Simulation summary

With HSE06, we obtain for a (100)-oriented surface of RbNaSe [P4/nmm, #129] (4.8 Å film) a calculated lowest direct bandgap of 2.157 eV.
With sX-LDA, we obtain for a (11-20)-oriented surface of HfTeH2 [R3m, #160] (8.9 Å film) a calculated lowest direct bandgap of 1.136 eV.
With N12-SX, we obtain for the (100) surface of SrTe2 [I4/mcm] (10.4 Å film) a calculated lowest direct bandgap of 1.969 eV.
Calculations on SrV2O6 [C2/c] with vdW-DF2 yield a calculated lowest direct bandgap of 3.196 eV.
In the lab, bulk AlP (zincblende, F-43m) shows a smallest direct gap of 3.62 eV (298 K). With HSE06, we obtain for a (001)-oriented surface of AlP (aluminium phosphide) [P42/mnm, #136] (7.8 Å film) a calculated lowest direct bandgap of 3.008 eV.
With HSE06@PBE, we obtain for a (010)-oriented surface of Al2GaPAs2 [Imm2, #44] (5.9 Å film) a calculated lowest direct bandgap of 1.369 eV.
Calculations on an ultrathin sheet of Mo2SSe3 [Pmc21, #26] (2 layers) with r²SCAN yield a calculated lowest direct bandgap of 1.410 eV.
Calculations on a (010)-oriented surface of Rb2MgZn2Se4 [C2/m, #12] (6.0 Å film) with HSE06 yield a calculated lowest direct bandgap of 1.531 eV.
When bulk Li2ZrO3 (C2/c) is measured, the smallest direct gap is 5.5 eV (powder, UV-vis diffuse reflectance). Calculations on a (100)-oriented surface of Li2ZrO3 (lithium metazirconate) [Cmmm, #65] (4.2 Å film) with HSEsol yield a calculated lowest direct bandgap of 5.718 eV.
As measured, bulk Ag2SO3 (P21/c) has an optical gap of 3.31 eV (powder, UV-vis diffuse reflectance). Calculations on the (001) surface of Ag2SO3 [P21/c] (9.4 Å film) with HSE06 yield a calculated lowest direct bandgap of 4.327 eV.
Calculations on a (0001)-oriented surface of Li2ZnSi [P63/mmc, #194] (4.1 Å film) with MS-PBEl yield a calculated lowest direct bandgap of 0.208 eV.
Calculations on a (110)-oriented surface of Mg2STe [I-42d, #122] (4.3 Å film) with GGA-PBEsol yield a calculated lowest direct bandgap of 3.217 eV.
With HISS, we obtain for a (11-20)-oriented surface of InAlPSb [P3m1, #156] (4.2 Å film) a calculated lowest direct bandgap of 2.575 eV.
Calculations on a (001)-oriented surface of Ca2LaSbO6 [P21/c, #14] (16.5 Å film) with PBEsol+D3 (remark: doubtful: the cells may differ in a second way, such as a distortion that only some of them made, so their differences needn't come from the stated change) yield a calculated lowest direct bandgap of 3.290 eV.
Calculations on a (100)-oriented surface of GaAl4AsSb4 [Imm2, #44] (8.6 Å film) with HSEsol yield a calculated lowest direct bandgap of 1.389 eV.
Calculations on a (010)-oriented surface of SnSi6C [Cm, #8] (5.5 Å film) with LDA (remark: doubtful: the gap is so narrow that the bands may be crossed or inverted) yield a calculated lowest direct bandgap of 0.177 eV.
With HSE06, we obtain for a (010)-oriented surface of AlNbO4 (aluminium niobate) [C2/c, #15] (10.1 Å film) a calculated lowest direct bandgap of 4.566 eV.
Calculations on the (100) surface of BaAg2SnS2Se2 [C2] (4.1 Å film) with r²SCAN yield a calculated lowest direct bandgap of 2.189 eV.
With HSE06, we obtain for a (010)-oriented surface of Ba2HgO2Br2 [C2/m, #12] (4.2 Å film) a calculated lowest direct bandgap of 4.894 eV.
Calculations on YAgSSe [R-3m] with HISS yield a calculated lowest direct bandgap of 2.906 eV and a reciprocal of the direction-averaged inverse hole effective mass of 1.056 m_0.
With r²SCAN, we obtain for SrCuO4 [P-1, #2] a calculated lowest direct bandgap of 1.173 eV.
Calculations on the (100) surface of Mg3SSe2 [Immm] (7.6 Å film) with EV93 yield a calculated lowest direct bandgap of 1.803 eV.
With N12-SX, we obtain for an ultrathin sheet of SnAt2 [P63mc, #186] (1 layer) a calculated lowest direct bandgap of 2.629 eV and a reciprocal of the direction-averaged inverse hole effective mass of 0.717 m_0.
With HISS, we obtain for a (010)-oriented surface of K2PbSSe [P21/m, #11] (6.5 Å film) a calculated lowest direct bandgap of 3.024 eV.
With r²SCAN, we obtain for a (100)-oriented surface of MgPb2Sn2Se5 [Imm2, #44] (8.3 Å film) a calculated lowest direct bandgap of 1.304 eV.
Experiment gives BiSeBr (Pnma) a smallest direct gap of 1.54 eV (film, room-temperature photoluminescence peak). With LDA, we obtain for an ultrathin sheet of BiSeBr (bismuth selenobromide) [P3m1, #156] (1 layer) a calculated lowest direct bandgap of 1.908 eV.
With HISS, we obtain for a (10-10) film of Na3Sr3Sb2Bi (about 14 Å thick (on the ordered crystal's own axes), with Ba for the outermost Sr) a calculated lowest direct bandgap of 1.012 eV.
Calculations on a (100)-oriented surface of Si2CGe [Fmm2, #42] (5.2 Å film) with LDA yield a calculated lowest direct bandgap of 0.308 eV.
With HISS, we obtain for a (110)-oriented surface of CsHgBrI2 [P21/m, #11] (10.2 Å film) a calculated lowest direct bandgap of 4.025 eV.
Calculations on Ti2Ni2AlBi [I-42d, #122] with SOGGA yield a calculated lowest direct bandgap of 0.488 eV.
With EV93, we obtain for a (11-20)-oriented surface of HgZn4Se2Te3 [R3m, #160] (8.5 Å film) a calculated lowest direct bandgap of 1.677 eV.
Calculations on the (10-10) surface of ZnPbF6 [R-3] (7.6 Å film) with HISS+SOC yield a calculated lowest direct bandgap of 3.354 eV.